First-principles data

When Cd0.5Zn0.5S0.5Se0.5 (wurtzite, P63mc) is measured, the band gap is 2.43 eV (film, 300 K, optical transmission). We ran r2SCAN0 on hexagonal ordered Cd<sub>0.5</sub>Zn<sub>0.5</sub>S<sub>0.5</sub>Se<sub>0.5</sub> [P6<sub>3</sub>mc] ((10-10)-plane biaxial strain: +2%, cell clamped out of plane) and found that its computed smallest direct gap is 2.948 eV.
When MgTa2O6 (P42/mnm) is measured, the optical gap is 4.28 eV (at an unstated temperature, from the absorption edge in transmission, on a single crystal). When tetragonal magnesium ditantalate [P4<sub>2</sub>/mnm] ((001) plane strained biaxially by -4.5%) is calculated with DSH, the computed smallest direct gap is 5.740 eV.
We ran DFT-HSE06 on GaAl6P6Sb [R3m] and found that its computed smallest direct gap is 0.920 eV.
When monoclinic N<sub>2</sub>O<sub>2</sub>S<sub>3</sub> [C2/c] is calculated with HSE06+D3(BJ), the computed smallest direct gap is 2.359 eV.
We ran r2SCAN0 on rhombohedral Ga<sub>2</sub>GeMgO<sub>6</sub> [R3] (in the MgGa<sub>2</sub>SnO<sub>6</sub> lattice) and found that its computed smallest direct gap is 5.431 eV and its median energy of the optical transitions is 12.57 eV.
We ran WC on tetragonal Cl<sub>4</sub>I<sub>2</sub>K<sub>2</sub>Sn [I4/mmm] (in the Rb<sub>2</sub>SnCl<sub>4</sub>I<sub>2</sub> lattice) and found that its computed smallest direct gap is 1.218 eV.
We ran DFT-HSE06 on rhombohedral AgC<sub>2</sub>KN<sub>2</sub> [R-3m] (-1% [1-100] uniaxial strain) and found that its computed smallest direct gap is 4.753 eV.
We ran mBJ on monoclinic FeSbSe [P2<sub>1</sub>/c] ((001) plane strained biaxially by +2.4%) and found that its computed smallest direct gap is 0.879 eV.
We ran GW (G0W0 from r2SCAN) on monoclinic bismuth disulfide [C2/m] (-1.6% [001] uniaxial strain) and found that its computed smallest direct gap is 1.776 eV.
We ran r2SCAN+D3(BJ)-ATM on tetragonal Br<sub>2</sub>O<sub>6</sub>Sb<sub>4</sub>Sr [I4/mmm] and found that its computed smallest direct gap is 0.929 eV.
We ran HSEsol on rhombohedral BBe<sub>2</sub>HO<sub>3</sub> [R-3c] ((0001) plane strained biaxially by +3%) and found that its computed smallest direct gap is 7.396 eV.
We ran HSE12s on hexagonal AsBeNa [P6<sub>3</sub>/mmc] ((10-10) plane strained biaxially by -1%) and found that its computed smallest direct gap is 2.232 eV.
When rhombohedral CsRhSe<sub>2</sub> [R-3m] is calculated with v2-sregTM, the computed smallest direct gap is 1.136 eV.
When monoclinic MgO<sub>8</sub>P<sub>2</sub>Sn [C2/m] ((010) plane strained biaxially by +0.5%) is calculated with DFT-HSE06, the computed smallest direct gap is 4.983 eV.
Experiment gives unstrained TeO2 (Pbca) an optical gap of 3.7 eV (optical absorption). When β-TeO2 [Pbca] (+1.6% uniaxial strain along [001]) is calculated with DD-r2SCANH, the computed smallest direct gap is 4.130 eV.
When Bi2MgO6 (P42/mnm) is measured, the optical gap is 1.8 eV (diffuse reflectance). We ran DFT (LDA) on trigonal Bi<sub>2</sub>MgO<sub>6</sub> [P-31m] and found that its computed smallest direct gap is 0.278 eV.